First-principles data

crystal, symmetry, experimental value, method, result
Ti₂Nb₆Ru, #12, -, DFT (r2SCAN), unscreened Drude plasma frequency ħω_p 4.32 eV; unscreened plasma energy (minimum over polarisation directions) 4.02 eV; lowest plasmon frequency 10.74 eV; negative of the ratio of the real to the imaginary part of the permittivity at 633 nm 0.16; solar absorptance of an opaque sample 32 %; VLT (10 nm film) 16 %
ZrTiMnIr, #216, -, DFT (r2SCAN), unscreened Drude plasma frequency ħω_p 2.97 eV; lowest plasmon frequency 14.05 eV; solar absorptance of an opaque sample 42 %; VLT (10 nm film) 10 %; mean imaginary part of the interband dielectric function from 800 to 2500 nm 25
La₃Ir₂PtZn₃, #189, -, DFT (r2SCAN), unscreened Drude plasma frequency ħω_p 3.31 eV; unscreened plasma energy (minimum over polarisation directions) 2.89 eV; lowest plasmon frequency 12.88 eV; negative of the ratio of the real to the imaginary part of the permittivity at 633 nm 0.12; solar absorptance of an opaque sample 40 %; VLT (10 nm film) 24 %
Hf₃Ni₂Ge₃, #63, -, DFT (r2SCAN), unscreened Drude plasma frequency ħω_p 3.26 eV; unscreened plasma energy (minimum over polarisation directions) 2.92 eV; lowest plasmon frequency 18.82 eV; solar absorptance of an opaque sample 49 %; VLT (10 nm film) 27 %; energy width ΔE of the hyperbolic window 0.00 eV
Sc₂GaSb, #63, -, DFT (r2SCAN), unscreened Drude plasma frequency ħω_p 2.47 eV; unscreened plasma energy (minimum over polarisation directions) 1.55 eV; lowest plasmon frequency 15.07 eV; solar absorptance of an opaque sample 52 %; VLT (10 nm film) 28 %; energy width ΔE of the hyperbolic window 0.00 eV
Pt3ZnB, R-3m, -, DFT (r2SCAN), unscreened Drude plasma frequency ħω_p 3.59 eV; unscreened plasma energy (minimum over polarisation directions) 2.90 eV; lowest plasmon frequency 19.52 eV; solar absorptance of an opaque sample 40 %; VLT (10 nm film) 19 %; energy width ΔE of the hyperbolic window 0.00 eV
Zr₂NbZn₆, #191, -, DFT (r2SCAN), unscreened Drude plasma frequency ħω_p 3.44 eV; unscreened plasma energy (minimum over polarisation directions) 2.90 eV; lowest plasmon frequency 15.77 eV; solar absorptance of an opaque sample 47 %; VLT (10 nm film) 26 %; energy width ΔE of the hyperbolic window 0.00 eV
PdPt₂Cu, #166, -, DFT (r2SCAN), unscreened Drude plasma frequency ħω_p 6.87 eV; unscreened plasma energy (minimum over polarisation directions) 4.88 eV; negative of the ratio of the real to the imaginary part of the permittivity at 633 nm 0.84; solar absorptance of an opaque sample 25 %; VLT (10 nm film) 23 %; energy width ΔE of the hyperbolic window 0.00 eV
Mg2RhZn6, P-3m1, -, DFT (r2SCAN), unscreened Drude plasma frequency ħω_p 5.64 eV; unscreened plasma energy (minimum over polarisation directions) 5.22 eV; lowest plasmon frequency 12.89 eV; negative of the ratio of the real to the imaginary part of the permittivity at 633 nm 0.76; solar absorptance of an opaque sample 27 %; VLT (10 nm film) 23 %
Rh2AgZn9, P4/mmm, -, DFT (r2SCAN), unscreened Drude plasma frequency ħω_p 5.98 eV; unscreened plasma energy (minimum over polarisation directions) 4.47 eV; lowest plasmon frequency 13.99 eV; negative of the ratio of the real to the imaginary part of the permittivity at 633 nm 0.77; solar absorptance of an opaque sample 30 %; VLT (10 nm film) 33 %
TlNi₂Se₂, #139, "plasma energy = 4.51 eV (single crystal, in the basal plane, 300 K, reflectance)", DFT (r2SCAN), unscreened Drude plasma frequency ħω_p 2.66 eV; unscreened plasma energy (minimum over polarisation directions) 1.89 eV; lowest plasmon frequency 8.48 eV; solar absorptance of an opaque sample 58 %; VLT (10 nm film) 41 %; energy width ΔE of the hyperbolic window 0.00 eV
HfRh₃Zn₂, #164, -, DFT (r2SCAN), unscreened Drude plasma frequency ħω_p 4.11 eV; unscreened plasma energy (minimum over polarisation directions) 3.59 eV; lowest plasmon frequency 14.38 eV; solar absorptance of an opaque sample 45 %; VLT (10 nm film) 24 %; energy width ΔE of the hyperbolic window 0.00 eV
ordered Ba₀.₅Ca₀.₅Cu₅, #47, -, DFT (r2SCAN), unscreened Drude plasma frequency ħω_p 4.56 eV; unscreened plasma energy (minimum over polarisation directions) 3.64 eV; lowest plasmon frequency 7.40 eV; negative of the ratio of the real to the imaginary part of the permittivity at 633 nm 0.84; solar absorptance of an opaque sample 30 %; VLT (10 nm film) 38 %
La₅CTe₄, #79, -, r²SCAN+rVV10, unscreened Drude plasma frequency ħω_p 3.17 eV; unscreened plasma energy (minimum over polarisation directions) 2.96 eV; lowest plasmon frequency 10.80 eV; solar absorptance of an opaque sample 66 %; VLT (10 nm film) 62 %; energy width ΔE of the hyperbolic window 0.00 eV
Mg₈PtSn₂, #71, -, DFT (r2SCAN), unscreened Drude plasma frequency ħω_p 4.19 eV; unscreened plasma energy (minimum over polarisation directions) 3.54 eV; lowest plasmon frequency 12.34 eV; negative of the ratio of the real to the imaginary part of the permittivity at 633 nm 0.07; solar absorptance of an opaque sample 35 %; VLT (10 nm film) 10 %
La₄Bi₂AsN₂, #12, -, r²SCAN+rVV10, unscreened Drude plasma frequency ħω_p 2.08 eV; unscreened plasma energy (minimum over polarisation directions) 0.64 eV; lowest plasmon frequency 12.27 eV; solar absorptance of an opaque sample 68 %; VLT (10 nm film) 54 %; energy width ΔE of the hyperbolic window 0.56 eV
Ru₂ZrAl, #123, -, DFT (r2SCAN), unscreened Drude plasma frequency ħω_p 5.21 eV; unscreened plasma energy (minimum over polarisation directions) 5.10 eV; lowest plasmon frequency 20.62 eV; solar absorptance of an opaque sample 48 %; VLT (10 nm film) 23 %; energy width ΔE of the hyperbolic window 0.00 eV
SrW4O12, Im-3m, -, r²SCAN+U, unscreened Drude plasma frequency ħω_p 4.26 eV; lowest plasmon frequency 1.99 eV; width of the transparency window above the plasmon 1.53 eV; negative of the ratio of the real to the imaginary part of the permittivity at 633 nm 0.77; solar absorptance of an opaque sample 43 %; VLT (10 nm film) 98 %
Ti2AgZn, P4/mmm, -, DFT (r2SCAN), unscreened Drude plasma frequency ħω_p 4.51 eV; unscreened plasma energy (minimum over polarisation directions) 3.34 eV; lowest plasmon frequency 13.14 eV; solar absorptance of an opaque sample 42 %; VLT (10 nm film) 25 %; energy width ΔE of the hyperbolic window 0.00 eV
MoCrGaC, #186, -, DFT (r2SCAN), unscreened Drude plasma frequency ħω_p 2.56 eV; unscreened plasma energy (minimum over polarisation directions) 1.07 eV; lowest plasmon frequency 19.93 eV; solar absorptance of an opaque sample 45 %; VLT (10 nm film) 24 %; energy width ΔE of the hyperbolic window 0.00 eV
Zr₆Rh₅Pt, #71, -, DFT (r2SCAN), unscreened Drude plasma frequency ħω_p 4.56 eV; unscreened plasma energy (minimum over polarisation directions) 3.97 eV; lowest plasmon frequency 11.62 eV; negative of the ratio of the real to the imaginary part of the permittivity at 633 nm 0.45; solar absorptance of an opaque sample 38 %; VLT (10 nm film) 42 %
Au₃ZnGa, #11, -, DFT (r2SCAN), unscreened Drude plasma frequency ħω_p 6.69 eV; unscreened plasma energy (minimum over polarisation directions) 5.68 eV; lowest plasmon frequency 11.78 eV; negative of the ratio of the real to the imaginary part of the permittivity at 633 nm 1.1; solar absorptance of an opaque sample 22 %; VLT (10 nm film) 20 %
Sc₅Zn₄Ga, #123, -, DFT (r2SCAN), unscreened Drude plasma frequency ħω_p 3.88 eV; unscreened plasma energy (minimum over polarisation directions) 3.41 eV; lowest plasmon frequency 13.56 eV; solar absorptance of an opaque sample 47 %; VLT (10 nm film) 26 %; energy width ΔE of the hyperbolic window 0.00 eV
La₂CoRu₂, #71, -, DFT (r2SCAN), unscreened Drude plasma frequency ħω_p 3.78 eV; unscreened plasma energy (minimum over polarisation directions) 3.37 eV; lowest plasmon frequency 10.06 eV; solar absorptance of an opaque sample 41 %; VLT (10 nm film) 18 %; energy width ΔE of the hyperbolic window 0.00 eV
Sr₂PdPtAl₄, #38, -, DFT (r2SCAN), unscreened Drude plasma frequency ħω_p 4.24 eV; unscreened plasma energy (minimum over polarisation directions) 3.45 eV; lowest plasmon frequency 12.69 eV; negative of the ratio of the real to the imaginary part of the permittivity at 633 nm 0.56; solar absorptance of an opaque sample 41 %; VLT (10 nm film) 45 %
MgRu2Sn, P4/mmm, -, DFT (r2SCAN), unscreened Drude plasma frequency ħω_p 6.06 eV; lowest plasmon frequency 19.24 eV; solar absorptance of an opaque sample 39 %; VLT (10 nm film) 34 %; energy width ΔE of the hyperbolic window 0.00 eV; mean imaginary part of the interband dielectric function from 800 to 2500 nm 14
Sc₆BiP₄, #63, -, DFT (r2SCAN), unscreened Drude plasma frequency ħω_p 2.24 eV; unscreened plasma energy (minimum over polarisation directions) 1.18 eV; lowest plasmon frequency 16.74 eV; solar absorptance of an opaque sample 58 %; VLT (10 nm film) 29 %; energy width ΔE of the hyperbolic window 0.00 eV
Mg₃Ag₅, #65, -, DFT (r2SCAN), unscreened Drude plasma frequency ħω_p 8.27 eV; lowest plasmon frequency 7.84 eV; negative of the ratio of the real to the imaginary part of the permittivity at 633 nm 2.1; solar absorptance of an opaque sample 15 %; VLT (10 nm film) 36 %; energy width ΔE of the hyperbolic window 0.00 eV
Pt₂SbTe₂, #194, -, r²SCAN+rVV10, unscreened Drude plasma frequency ħω_p 3.73 eV; unscreened plasma energy (minimum over polarisation directions) 3.50 eV; lowest plasmon frequency 18.84 eV; negative of the ratio of the real to the imaginary part of the permittivity at 633 nm 0.03; solar absorptance of an opaque sample 39 %; VLT (10 nm film) 22 %
BaPt₄In₄, #137, -, DFT (r2SCAN), unscreened Drude plasma frequency ħω_p 4.04 eV; unscreened plasma energy (minimum over polarisation directions) 3.65 eV; lowest plasmon frequency 10.71 eV; negative of the ratio of the real to the imaginary part of the permittivity at 633 nm 0.56; solar absorptance of an opaque sample 35 %; VLT (10 nm film) 32 %
ScPdCuIn, F-43m, -, DFT (r2SCAN), unscreened Drude plasma frequency ħω_p 5.13 eV; lowest plasmon frequency 12.63 eV; negative of the ratio of the real to the imaginary part of the permittivity at 633 nm 0.96; solar absorptance of an opaque sample 41 %; VLT (10 nm film) 50 %; mean imaginary part of the interband dielectric function from 800 to 2500 nm 29
Nb₂Te, #12, -, DFT (r2SCAN), unscreened Drude plasma frequency ħω_p 2.15 eV; unscreened plasma energy (minimum over polarisation directions) 1.91 eV; lowest plasmon frequency 20.68 eV; solar absorptance of an opaque sample 44 %; VLT (10 nm film) 21 %; energy width ΔE of the hyperbolic window 0.00 eV